First-principles data

HgAl₄O₇ (C2/c); HSE06; calculated energy band gap 3.89 eV
Li9Hf27N32 (R-3m); r²SCAN; net magnetization 0.00 μB per atom
ordered BaAgSb₀.₉₃₇₅P₀.₀₆₂₅ (Amm2), non-spin-polarized; HSEsol; ΔHf -0.92 eV atom⁻¹
Pt2In3 (P3m1); r²SCAN; net magnetization 0.00 μB per atom
half-Heusler titanium cobalt antimonide, slab: large; r²SCAN (remark: −0.73 eV on another face); hydrogen adsorption energy minus nitrogen adsorption energy with the r2SCAN meta-GGA functional 0.08 eV
Ti₁₄W₄B₄C₁₇ (P3̄m1); r²SCAN; atomic volume 9.9 Å³ per atom
nitrate of soda (P4₃32); a learned potential, on a structure that the potential relaxed and DFT didn't; volume after relaxation with a machine-learning interatomic potential instead of DFT 24.14 Å³ per atom; ΔEf with both energy and relaxation from an ML potential instead of DFT -0.938 eV atom⁻¹; MLIP energy above competing phases (MLIP-relaxed structure, no DFT relaxation) 62 meV/atom [measured: NaNO3 (R-3c): volume 12.48 Å³/atom (293 K, diffraction), formation enthalpy -111.8 kcal/mol (298 K)]
Ba₃YIn₂O₄ (P2₁/m); r²SCAN; D_calc 5.78 g/cc; energy above the convex hull of competing phases 60 meV/atom; cohesive energy Ec 5.07 eV atom⁻¹; DOS(EF) 0.06 per eV per atom
Co₂OsAl₃ (P3̄m1), (112̄0)-oriented surface; r²SCAN; WF 4.85 eV
LiYGaPN4 (I-4); an estimate of Ce³⁺'s light (r2SCAN+U ΔSCF and a learned potential's force constants); estimated Stokes shift for trivalent cerium 0.16 eV; predicted full width at half maximum of each of the two Ce³⁺ emission sub-bands at 300 K 164 meV
zirconium diantimonide (I4/mcm); GGA-PBEsol; D_calc 7.88 g/cc; energy above the convex hull of competing phases 22 meV/atom; DOS(EF) 0.13 per eV per atom
BeB₂O₄ (I4̄2d); r²SCAN; atomic volume 6.6 Å³ per atom
ordered NiGe₀.₅Si₀.₅ (P2₁/m); RPBE (remark: +2.51 eV on another face); RPBE adsorption energy difference E_ads(C) − E_ads(O) 3.14 eV
Pb₂Bi₂Cu₂O₄TeSe (P4/nmm); HSE06; calculated minimum vertical gap between the valence and conduction bands 0.88 eV
MgBeO2 (I-42d); r²SCAN; bulk modulus 164 GPa
Ti₂NH (I4₁/amd); r²SCAN; net magnetization 0.00 μB per atom
Ti₆Al₄Bi (P4/nmm); r²SCAN; max. atomic moment 0.94 μ_B; volume magnetization μ0M 0.00 T; magnitude of the spin polarization at the Fermi level 0.00 %; energy advantage of parallel spin alignment over the best alternative arrangement -49 meV per magnetic atom
K₃WAsSe₃ (Pnma), (010)-oriented surface; r²SCAN; ionization potential (IP) 3.79 eV
tricalcium orthophosphate (P2₁/c), (201̄)-oriented surface; r²SCAN; surface formation energy 0.62 J m⁻²
Li4Zn2GaNbS8 (P-42m); HSE06; calculated energy band gap 0.39 eV
Mo₆Ni₃GaN₂ (R32); r²SCAN; net magnetization 0.00 μB per atom
KTl3Cr2V2Cl10F2 (P1); r²SCAN; shear modulus G 7 GPa; Young's modulus 18 GPa
Ni₆Sc₂O₉ (P3̄1m), (21̄1̄2)-oriented surface; r2SCAN+U; surface formation energy 1.08 J m⁻²
LiPr₄AgO₈ (Cmmm); r²SCAN; atomic volume 14.3 Å³ per atom
Zr₃Si₂As₄ (Pnma); r²SCAN; bulk modulus 122 GPa
YPt₇O₁₅F (R3), (112̄0)-oriented surface; r²SCAN; surface formation energy 1.39 J m⁻²
Ba2LaYPd4 (Pm); r²SCAN; atomic volume 27.2 Å³ per atom
Zr₃AlGe₂Si₃ (Cmcm), (111)-oriented surface; r²SCAN; surface formation energy 1.53 J m⁻²
Ca2CuAu2 (C2/c); r²SCAN; D_calc 8.06 g/cc; energy above the convex hull of competing phases 96 meV/atom; cohesive energy Ec 3.56 eV atom⁻¹; DOS(EF) 0.36 per eV per atom
wurtzite manganese monoselenide; HSE06; calculated energy band gap 3.32 eV [measured: MnSe (P63mc): band gap 3.5 eV (nanostructure, optical gap)]
diindium selenide (P3̄m1), V_Se×, Se-rich growth conditions; r2SCAN+rVV10; formation enthalpy 2.02 eV
GdBiV₅O₁₄(AsO₄) (C2); r²SCAN; bulk modulus 47 GPa